## SnS<sub>2</sub> (tin sulfide) in I-42d
HSE06@PBE results
computed smallest direct gap: 2.546 eV
measured: SnS2 (CdI2 type (C6), P-3m1): smallest direct gap = 2.88 eV (direct transition, optical absorption)

## TaNbCN in Pmm2, +2.4% biaxial strain in the (010) plane
PET-OMat-S (machine-learned potential) results
volume per atom: 11.7 Å^3/atom

## LiCd<sub>2</sub>Al<sub>2</sub> intermetallic in P4/nmm
PET-OMAD-S (machine-learned potential) results
volume per atom: 21.0 Å^3/atom

## baddeleyite-type TiO<sub>2</sub>, under an applied pressure of 7.5 GPa
PBEsol results
volume per atom: 9.2 Å^3/atom
measured: TiO2 (P21/c) at ambient pressure: volume = 8.68 Å³/atom (diffraction)

## ordered RuGe<sub>0.5</sub>Si<sub>0.5</sub> in P4/mmm
PET-OMat-S (machine-learned potential) results
B<sub>0</sub>: 226 GPa

## rhombohedral Mg₂AsBr in R3̄m, (101̄0) biaxial strain, ε = -0.5%
LDA results
remark: doubtful: the cell isn't fully relaxed
volume per atom: 22.0 Å^3/atom

## Sc<sub>3</sub>Y<sub>2</sub>Al<sub>3</sub>N<sub>8</sub> (scandium yttrium aluminum nitride) in Cm, under biaxial strain of -1.6% in the (010) plane
r2SCAN results
reciprocal of the direction-averaged inverse hole effective mass: 0.658 m_0
energy difference ΔE with respect to the unstrained lattice: 6.764 meV atom⁻¹
average in-plane stress (tensile positive): -5.942 GPa

## SnO<sub>2</sub> (tin oxide) in Fd-3m
HSE06 results
computed smallest direct gap: 3.672 eV
measured: SnO2 (rutile, P42/mnm): band gap = 3.7 eV

## PbSnSTe in Pmm2, +1% biaxial strain in (001), no Poisson relaxation
LDA results
average nearest-neighbor distance ⟨d<sub>NN</sub>⟩: 2.902 Å
minimum first-shell coordination distance d<sub>min</sub> of S: 2.725 Å
longest S bond length in the first coordination shell: 3.073 Å

## Nb<sub>2</sub>Ni<sub>3</sub>Ag intermetallic in R-3m
PET-OMat-S (machine-learned potential) results
B<sub>0</sub>: 178 GPa

## WTaS<sub>4</sub> (tungsten tantalum sulfide), freestanding sheet
PET-OMat-S (machine-learned potential) results
E<sub>form</sub>: -0.95 eV/atom

## CuGaS<sub>2</sub> (copper gallium sulfide) in Amm2
SevenNet-0+D3(BJ) (machine-learned potential) results
E<sub>form</sub>: -0.57 eV/atom